calcium subnitride (space group R-3m)
functional: rev-vdW-DF2
cell volume per atom: 23.3 Å3/atom
lab value: volume = 24.02 Å³/atom (298 K, diffraction)

Ca7Zn24GeO32 (space group P1), no spin
functional: B3LYP
cell volume per atom: 13.5 Å3/atom